According to r2SCAN+rVV10, Ag2BaSe6Te2 (P-1, no. 2) has a volume of 27.2 Å³ per atom. At the r2SCAN meta-GGA level, Ba2Ga3In4Pd (P-4m2, no. 115) shows a volume of 25.9 Å³ per atom. At the r2SCAN meta-GGA level, Y2TiS5 (Pnma) shows a volume of 19.3 Å³ per atom. At the r2SCAN+U level, Ba3CoO9Sb2 (P-3m1, no. 164) shows a volume of 13.7 Å³ per atom. Experiment gives Ba3CoO9Sb2 (P63/mmc) a volume of 14.29 Å³/atom (diffraction). At the r2SCAN meta-GGA level, Al4Ta11 (P2/m, no. 10) shows a volume of 17.3 Å³ per atom. According to r2SCAN meta-GGA, AuIrZn (P4/nmm, no. 129) has a volume of 15.1 Å³ per atom. According to r2SCAN meta-GGA, Al3Pt12Sb (P4/mmm, no. 123) has a volume of 15.2 Å³ per atom. According to r2SCAN+rVV10, H5NO10P3Sm (P-1, no. 2) has a volume of 10.5 Å³ per atom. In the lab, H5NO10P3Sm (P-1) shows a volume of 10.75 Å³/atom (diffraction).